Calculated properties

compound  symmetry  case  theory  remark  volume per atom [Å3/atom]  experimental value
cubic MoYRa2O6  Fm-3m  +0.75% (001) biaxial strain  DFT-HSE06  -  15  -
tetragonal HfAsP  P4/nmm  -  PET-OMat-S (machine-learned potential)  -  18  -
In2S  P-3m1  -  BEEF-vdW  -  29  -
high-temperature hexagonal Al2BaO4  -  uniaxial [1-100] strain of -1.5%  DFT-r2SCAN  -  15  unstrained Al2BaO4 (P6322): volume 14.88 Å³/atom (diffraction)
cubic SnNi2O4  Fd-3m  -  rigid-ion Morse (force field)  not the ground state  11  -
monoclinic AgCoTe4  P2/m  at a pressure of 1 GPa  DFT-r2SCAN  -  25  -
tetragonal ordered Mg0.5Zn0.5O  P4/mmm  superlattice with 3/3 periodicity  rigid-ion Morse (force field)  -  9  -
hexagonal VTaB4  P6/mmm  superlattice with 1/1 periodicity  vdW-DF-cx  -  8  -
rhombohedral Sn2PbSrO6  R3  uniaxial [0001] strain of -1.6%  DFT-r2SCAN  -  15  -
orthorhombic Ni2Al3  Immm  +2% (100) biaxial strain  r2SCAN+rVV10  -  13  -
tetragonal SnGa2PdCa  I4mm  -  DFT-r2SCAN  -  21  -
tetragonal PtWZr6  I4/mmm  -  GAM  -  21  -
tetragonal Pb2ZnCdSb4  I-4  -  DFT-r2SCAN  -  35  -
trigonal Al2SrC2  P-3m1  -  rSCAN  -  14  -
rhombohedral Al2In2PAs3  R3m  -  GFN1-xTB (tight binding)  -  24  -
1T-HfSe2  -  uniaxial [11-20] strain of -0.5%  rev-vdW-DF2  -  25  -
monoclinic PbSnGe3Si3  Pm  +1% (001) biaxial strain  DFT-PBEsol  -  25  -
AlSb  -  -  DFT-r2SCAN  -  29  volume 28.86 Å³/atom (diffraction)
monoclinic Rb4H4TeS3  Cm  -  DFT-r2SCAN  -  26  -
CsCl-type RuSi  -  -  MS0  -  12  -
rock-salt TiC  Fm-3m  uniaxial [111] strain of -1%  MEAM (force field)  -  11  unstrained TiC (Fm-3m): volume 10.13 Å³/atom (diffraction)
monoclinic ordered CdSe0.75Te0.25  Cm  -  DFT-PBEsol  -  30  -
Ti2PtNiGe2  R3m  -1% uniaxial strain along [0001]  SevenNet-l3i5 (machine-learned potential)  -  16  -
trigonal Cr2SrF6  P-31m  -  DFT-r2SCAN  -  15  -
Ba2ZnCd3Al2Si2  C2  -  HISS+SOC  -  24  -
cubic InPdRuCa  F-43m  -  WC  -  18  -
trigonal Bi2Cs3Br9  -  -  PET-OMat-S (machine-learned potential)  -  42  volume 38.79 Å³/atom (diffraction)
trigonal V6N  P-31m  -  DFT-HSE06  -  12  -
monoclinic Cs4SiGeS6  Cm  -  DFT-PBEsol  -  33  -
Ca2MgAl3  R-3m  -  vdW-DF3-opt1  -  22  -
Ba4Co2Ag2CN  I4/mmm  -  AM05  -  24  -
monoclinic Hg4Mg2Se5S  Cm  +0.75% (100) biaxial strain  DFT-HSE06  -  28  -